When Mg2Fe2AuGa7 in C2/c is calculated with GGA-PBE, the net moment is 0.00 μB per atom. We ran PBE+D2 on an isolated sheet of calcium diiodide and found that its electron affinity is 2.84 eV. When L12 Ni3Fe (+2.4% (110) biaxial strain) is calculated with GGA-PBEsol, the density of states within about 0.2 eV of the Fermi level is 0.761 states/eV per atom, the mean Fermi velocity is 3.099 10⁵ m/s, the spin polarisation near the Fermi level is -60.27 %, the largest spin moment on one atom is 2.871 μB, the energy relative to the unstrained cell is 15.64 meV/atom and the mean in-plane stress, positive in tension is 9.730 GPa. As measured, unstrained Ni3Fe (Pm-3m) has an ordered moment of 2.75 μB (for Fe, neutron diffraction). When Lu2CrGa8 in P4/mmm is calculated with GGA-PBE, the energy of formation is -0.35 eV per atom.